As measured, Mn3Si (Fm-3m) has a volume of 11.67 Å³/atom (diffraction). Within r²SCAN, tetragonal trimanganese silicide (I4/mmm, tetragonal) is found to have an atomic volume of 12.0 Å^3/atom.

Within HSE06, rhombohedral magnesium zirconium trioxide (R-3, rhombohedral) is found to have an atomic volume of 11.6 Å^3/atom.

Experiment gives K3O8P2Tb (P21/m) a volume of 14.01 Å³/atom (293 K, diffraction). monoclinic K3O8P2Tb (P21/m, monoclinic) was studied in r²SCAN, where its atomic volume equals 13.9 Å^3/atom.

ErMnAl (Imma) was studied in r²SCAN, where its atomic volume equals 19.4 Å^3/atom.

monoclinic ordered Mg0.8Zn0.2Se (P21, monoclinic) was studied in r²SCAN, where its atomic volume equals 25.6 Å^3/atom.

Within r²SCAN, Zr3C2Bi (P63/mmc) is found to have an atomic volume of 16.8 Å^3/atom.

trigonal Bi4GeSe4 (P-3m1, trigonal) was studied in r2SCAN+D4, where its atomic volume equals 29.2 Å^3/atom.

Within r²SCAN, cubic GaNiV2 (F-43m, cubic) is found to have an atomic volume of 13.2 Å^3/atom.

rhombohedral lithium nitrate (R-3c, rhombohedral) was studied in r2SCANh, where its atomic volume equals 9.4 Å^3/atom.

Within HSE06, tetragonal ordered GaSb0.5P0.5 (I-42d, tetragonal) is found to have an atomic volume of 24.2 Å^3/atom.

rhombohedral magnesium orthovanadate (R-3m, rhombohedral) was studied in r²SCAN, where its atomic volume equals 10.9 Å^3/atom.

Within r²SCAN, B2 PdAl (Pm-3m) is found to have an atomic volume of 14.2 Å^3/atom.